Computed values

When the point defect $\mathrm{In_{Ge}}$ in GeLaMn in No. 129 (1/8 substitution) is calculated with r2SCAN+rVV10, the average DOS within approximately ±0.4 eV of the Fermi level is 0.600 states/eV per atom, the spin polarization around the Fermi energy is -34.66 %, the cell spin magnetic moment is 30.81 Bohr magnetons and the maximum local spin moment is 4.059 Bohr magnetons.
When ordered Ba$_{0.5}$Sr$_{0.25}$Ca$_{0.25}$ in No. 216 is calculated with PBEsol, the average DOS within approximately ±0.4 eV of the Fermi level is 1.407 states/eV per atom.
We ran PBEsol on Sc4Mo4Cr15Co in R3m and found that its average DOS within approximately ±0.4 eV of the Fermi level is 0.952 states/eV per atom.
We ran LDA on α-Ta5Si3 in I4/mcm and found that its average DOS within approximately ±0.4 eV of the Fermi level is 0.370 states/eV per atom.
We ran BEEF-vdW on the point defect $\mathrm{Co_{Ni}}$ in Mg$_3$Ni$_4$P$_4$ in No. 12 (1/12 substitution) and found that its average DOS within approximately ±0.4 eV of the Fermi level is 0.456 states/eV per atom.
We ran r2SCAN on C$_2$Cr$_3$Ga in No. 194 and found that its average DOS within approximately ±0.4 eV of the Fermi level is 0.443 states/eV per atom, its spin polarization around the Fermi energy is 43.30 % and its maximum local spin moment is 1.883 Bohr magnetons.
When the point defect $\mathrm{Ni_{Pt}}$ in In$_4$MgPt in No. 140 (1/4 substitution) is calculated with SCAN+rVV10, the average DOS within approximately ±0.4 eV of the Fermi level is 0.369 states/eV per atom.
We ran AM05 on BaCa in R-3m and found that its average DOS within approximately ±0.4 eV of the Fermi level is 1.317 states/eV per atom.
We ran r2SCAN on 211 MAX phase AlCNb$_2$ and found that its average DOS within approximately ±0.4 eV of the Fermi level is 0.338 states/eV per atom.
When PdTe$_4$Ti in No. 164 is calculated with HSEsol, the average DOS within approximately ±0.4 eV of the Fermi level is 0.425 states/eV per atom.
When Ni substituting for Rh (13-fold site) in MoRh3Al2 in P4/mmm (1 in 12) is calculated with HSE06, the average DOS within approximately ±0.4 eV of the Fermi level is 0.284 states/eV per atom.
When AlGa$_3$Pd$_4$Sr$_2$ in No. 115 is calculated with r2SCAN+SOC, the average DOS within approximately ±0.4 eV of the Fermi level is 0.498 states/eV per atom.
When the point defect $\mathrm{V_{Ir}}^{×}$ (next to 2 Co and 10 Ir) in CoIr$_3$ in No. 47 (32 atoms per supercell) is calculated with r2SCAN+rVV10, the average DOS within approximately ±0.4 eV of the Fermi level is 0.994 states/eV per atom, the spin polarization around the Fermi energy is -13.40 %, the cell spin magnetic moment is 17.11 Bohr magnetons and the maximum local spin moment is 1.992 Bohr magnetons.
We ran HSE06+D3(BJ) on Pt2PdTe6 in P-31m and found that its average DOS within approximately ±0.4 eV of the Fermi level is 0.292 states/eV per atom.
We ran HSE06 on a neutral Au-on-Sn antisite (4-fold site) in Pd6AuSn12 in R-3 (38-atom cell) and found that its average DOS within approximately ±0.4 eV of the Fermi level is 0.375 states/eV per atom.
When a 2D sheet of Ta$_5$Te$_2$ is calculated with optB88-vdW, the average DOS within approximately ±0.4 eV of the Fermi level is 0.711 states/eV per atom.
When monoclinic tantalum ditelluride in No. 12 is calculated with HSE12, the average DOS within approximately ±0.4 eV of the Fermi level is 0.271 states/eV per atom.
When the point defect $\mathrm{Cd_{Ga}}$ (site 2 of 3) in Ca$_2$Ga$_4$Pd$_3$Pt in No. 21 (1/12 substitution) is calculated with r2SCAN, the average DOS within approximately ±0.4 eV of the Fermi level is 0.421 states/eV per atom.
We ran HSE12 on ordered Sn$_{0.3125}$Ge$_{0.6875}$ in No. 8 and found that its average DOS within approximately ±0.4 eV of the Fermi level is 0.035 states/eV per atom.
We ran vdW-DF2 on YNiO3 in Pnma and found that its average DOS within approximately ±0.4 eV of the Fermi level is 0.255 states/eV per atom, its spin polarization around the Fermi energy is 6.88 % and its maximum local spin moment is 0.733 Bohr magnetons. In experiments on YNiO3 (monoclinic distorted perovskite, insulating state, P21/c), the ordered moment is 1.4 μB (powder, for Ni).
When B$_{18}$PbRu$_{17}$ in No. 160 is calculated with WC, the average DOS within approximately ±0.4 eV of the Fermi level is 0.329 states/eV per atom.
When the point defect $\mathrm{V_{Zr}}^{×}$ (site 1 of 2) in HfSe$_8$TaZr$_2$ in No. 10 (24 atoms per supercell) is calculated with optB88-vdW, the average DOS within approximately ±0.4 eV of the Fermi level is 0.579 states/eV per atom.
We ran r2SCAN+SOC on a neutral Nb-on-Ti antisite (site 1 of 4) in HfTi4NbN6 in P4mm (48-atom cell) and found that its average DOS within approximately ±0.4 eV of the Fermi level is 0.397 states/eV per atom.
We ran vdW-DF-C09 on the point defect $\mathrm{O_{N}}$ (site 2 of 2) in ordered Ba$_{0.5}$Ca$_{0.5}$N$_2$ in No. 5 (1/16 substitution) and found that its average DOS within approximately ±0.4 eV of the Fermi level is 0.479 states/eV per atom.
When Pt12HfIn7 in P3m1 (middle pair) is calculated with HSE06, the average DOS within approximately ±0.4 eV of the Fermi level is 0.191 states/eV per atom.
When a neutral Sn vacancy (site 2 of 3) in Sr2Ir3AgSn4 in P-4m2 (30-atom cell) is calculated with r2SCAN+SOC, the average DOS within approximately ±0.4 eV of the Fermi level is 0.596 states/eV per atom.
We ran HSE06 on the point defect $\mathrm{Fe_{Ni}}$ (11-fold site) in Ge$_4$HfNi$_6$ in No. 187 (1/18 substitution) and found that its average DOS within approximately ±0.4 eV of the Fermi level is 0.341 states/eV per atom.
When Sc$_5$Si$_6$ in No. 10 is calculated with LDA, the average DOS within approximately ±0.4 eV of the Fermi level is 0.464 states/eV per atom.
We ran HSE06 on CoTa$_5$W$_4$ in No. 123 and found that its average DOS within approximately ±0.4 eV of the Fermi level is 0.547 states/eV per atom.
When a neutral Zn vacancy (site 1 of 2) in Sr2AuZn3 in Fmmm (36-atom cell) is calculated with r2SCAN, the average DOS within approximately ±0.4 eV of the Fermi level is 0.587 states/eV per atom.
We ran HSE06 on the point defect $\mathrm{Pt_{Sn}}$ in D019 Fe$_3$Sn in No. 194 (1/6 substitution) and found that its average DOS within approximately ±0.4 eV of the Fermi level is 0.335 states/eV per atom, its spin polarization around the Fermi energy is -29.46 % and its maximum local spin moment is 3.227 Bohr magnetons.
When AsGe$_2$La$_4$ in No. 122 is calculated with r2SCAN+SOC, the average DOS within approximately ±0.4 eV of the Fermi level is 0.711 states/eV per atom.